First-principles data

* Sr2ZnGeSi2 [Pmm2]: r2SCAN phonon-limited resistivity at 300 K along the best direction in r2SCAN 29.57 μΩ cm, ratio of the highest to the lowest resistivity by direction in r2SCAN 2.84, phonon-limited resistivity at 77 K by Ziman's formula in r2SCAN 8.60 μΩ cm, rise of the phonon-limited resistivity with temperature at 300 K in r2SCAN 0.363 % per K, Drude lifetime of the electrons at 300 K in r2SCAN 7.5 fs, plasma energy in r2SCAN 3.58 eV
* Ti₅Si₂C₃ [R3̄m, No. 166]: r2SCAN phonon-limited resistivity at 300 K along the best direction in r2SCAN 14.18 μΩ cm
* Er₂CuGa [P4/mmm, No. 123]: r2SCAN phonon-limited resistivity at 300 K along the best direction in r2SCAN 33.37 μΩ cm
* ScIrSi [Pnma, No. 62]: r2SCAN phonon-limited resistivity at 300 K along the best direction in r2SCAN 60.25 μΩ cm
* Th₂AsN₂ [P3̄m1, No. 164]: r2SCAN phonon-limited resistivity at 300 K along the best direction in r2SCAN 181.65 μΩ cm
* vanadium aluminum carbide MAX phase [P6₃/mmc, No. 194]: r2SCAN phonon-limited resistivity at 300 K along the best direction in r2SCAN 13.79 μΩ cm
* MoSi2-type Ti2Zn [I4/mmm]: r2SCAN phonon-limited resistivity at 300 K along the best direction in r2SCAN 41.56 μΩ cm
* Sn₄As₃ [R3̄m, No. 166]: r2SCAN phonon-limited resistivity at 300 K along the best direction in r2SCAN 19.14 μΩ cm, ratio of the highest to the lowest resistivity by direction in r2SCAN 2.06, phonon-limited resistivity at 77 K by Ziman's formula in r2SCAN 4.42 μΩ cm, rise of the phonon-limited resistivity with temperature at 300 K in r2SCAN 0.349 % per K, Drude lifetime of the electrons at 300 K in r2SCAN 8.6 fs, plasma energy in r2SCAN 4.97 eV
* Y₈ThN₆ [R3̄, No. 148]: r2SCAN phonon-limited resistivity at 300 K along the best direction in r2SCAN 23.45 μΩ cm
* YCuIn₂ [I4/mmm, No. 139]: r2SCAN phonon-limited resistivity at 300 K along the best direction in r2SCAN 13.05 μΩ cm
* ScZr₃N₄ [Pm3̄m, No. 221]: r2SCAN phonon-limited resistivity at 300 K along the best direction in r2SCAN 12.72 μΩ cm, ratio of the highest to the lowest resistivity by direction in r2SCAN 1.00, phonon-limited resistivity at 77 K by Ziman's formula in r2SCAN 0.96 μΩ cm, rise of the phonon-limited resistivity with temperature at 300 K in r2SCAN 0.446 % per K, Drude lifetime of the electrons at 300 K in r2SCAN 6.5 fs, plasma energy in r2SCAN 7.72 eV
* Pm₃CO₂ [C2/c, No. 15]: r2SCAN phonon-limited resistivity at 300 K along the best direction in r2SCAN 21.42 μΩ cm
* LaPd₄Te₂ [P4₂/mnm, No. 136]: r2SCAN phonon-limited resistivity at 300 K along the best direction in r2SCAN 45.34 μΩ cm
* Sc5CS4 [I4/m]: r2SCAN phonon-limited resistivity at 300 K along the best direction in r2SCAN 22.45 μΩ cm
* Nb₈InC₄ [C2/m, No. 12]: r2SCAN phonon-limited resistivity at 300 K along the best direction in r2SCAN 43.03 μΩ cm
* ThCu₂In [Fm3̄m, No. 225]: r2SCAN phonon-limited resistivity at 300 K along the best direction in r2SCAN 23.78 μΩ cm
* Sc₅SbTe₄ [R3̄m, No. 166]: r2SCAN phonon-limited resistivity at 300 K along the best direction in r2SCAN 41.53 μΩ cm, ratio of the highest to the lowest resistivity by direction in r2SCAN 1.03, phonon-limited resistivity at 77 K by Ziman's formula in r2SCAN 6.70 μΩ cm, rise of the phonon-limited resistivity with temperature at 300 K in r2SCAN 0.361 % per K, Drude lifetime of the electrons at 300 K in r2SCAN 13.2 fs, plasma energy in r2SCAN 2.96 eV
* TiVN [P4/nmm, No. 129]: r2SCAN phonon-limited resistivity at 300 K along the best direction in r2SCAN 14.09 μΩ cm, ratio of the highest to the lowest resistivity by direction in r2SCAN 1.54, phonon-limited resistivity at 77 K by Ziman's formula in r2SCAN 0.97 μΩ cm, rise of the phonon-limited resistivity with temperature at 300 K in r2SCAN 0.452 % per K, Drude lifetime of the electrons at 300 K in r2SCAN 13.2 fs, plasma energy in r2SCAN 4.81 eV
* Sc4As3Se [Cmmm]: r2SCAN phonon-limited resistivity at 300 K along the best direction in r2SCAN 16.33 μΩ cm, ratio of the highest to the lowest resistivity by direction in r2SCAN 1.02, phonon-limited resistivity at 77 K by Ziman's formula in r2SCAN 1.69 μΩ cm, rise of the phonon-limited resistivity with temperature at 300 K in r2SCAN 0.386 % per K, Drude lifetime of the electrons at 300 K in r2SCAN 20.3 fs, plasma energy in r2SCAN 3.83 eV
* Ta₄Nb₂C₅ [C2/m, No. 12]: r2SCAN phonon-limited resistivity at 300 K along the best direction in r2SCAN 29.39 μΩ cm
* Ti2Ge [P-62m]: r2SCAN phonon-limited resistivity at 300 K along the best direction in r2SCAN 16.21 μΩ cm
* rocksalt thorium mononitride: r2SCAN phonon-limited resistivity at 300 K along the best direction in r2SCAN 21.19 μΩ cm, ratio of the highest to the lowest resistivity by direction in r2SCAN 1.00, phonon-limited resistivity at 77 K by Ziman's formula in r2SCAN 2.62 μΩ cm, rise of the phonon-limited resistivity with temperature at 300 K in r2SCAN 0.391 % per K, Drude lifetime of the electrons at 300 K in r2SCAN 5.2 fs, plasma energy in r2SCAN 6.67 eV
* DyIr₂Si₂ [P4/nmm, No. 129]: r2SCAN phonon-limited resistivity at 300 K along the best direction in r2SCAN 31.37 μΩ cm
* Dy₄S₃ [R3̄m, No. 166]: r2SCAN phonon-limited resistivity at 300 K along the best direction in r2SCAN 42.13 μΩ cm
* Hf2AlC MAX phase [P63/mmc]: r2SCAN phonon-limited resistivity at 300 K along the best direction in r2SCAN 11.85 μΩ cm
* cubic zirconium nitride: r2SCAN phonon-limited resistivity at 300 K along the best direction in r2SCAN 14.45 μΩ cm, ratio of the highest to the lowest resistivity by direction in r2SCAN 1.00, phonon-limited resistivity at 77 K by Ziman's formula in r2SCAN 1.39 μΩ cm, rise of the phonon-limited resistivity with temperature at 300 K in r2SCAN 0.421 % per K, Drude lifetime of the electrons at 300 K 4.27 fs, plasma energy in r2SCAN 8.90 eV [expt.: ZrN (Fm-3m): plasma energy 7.35 eV (film, 295 K, Drude-Lorentz fit to published optical spectra)]
* Tb₃ReB₇ [Cmcm, No. 63]: r2SCAN phonon-limited resistivity at 300 K along the best direction in r2SCAN 107.78 μΩ cm, ratio of the highest to the lowest resistivity by direction in r2SCAN 1.81, phonon-limited resistivity at 77 K by Ziman's formula in r2SCAN 15.48 μΩ cm, rise of the phonon-limited resistivity with temperature at 300 K in r2SCAN 0.434 % per K, Drude lifetime of the electrons at 300 K in r2SCAN 10.6 fs, plasma energy in r2SCAN 1.79 eV
* ZrTa₅C₆ [C2/m, No. 12]: r2SCAN phonon-limited resistivity at 300 K along the best direction in r2SCAN 21.08 μΩ cm
* NiPt₃Si₄ [P2₁/m, No. 11]: r2SCAN phonon-limited resistivity at 300 K along the best direction in r2SCAN 19.97 μΩ cm
* Er₄Rh₇Ge₆ [Im3̄m, No. 229]: r2SCAN phonon-limited resistivity at 300 K along the best direction in r2SCAN 48.34 μΩ cm
* Dy₂Hg₃Sn₃ [Pmmm, No. 47]: r2SCAN phonon-limited resistivity at 300 K along the best direction in r2SCAN 25.81 μΩ cm
* 312 MAX phase Ti₃GeC₂: r2SCAN phonon-limited resistivity at 300 K along the best direction in r2SCAN 15.30 μΩ cm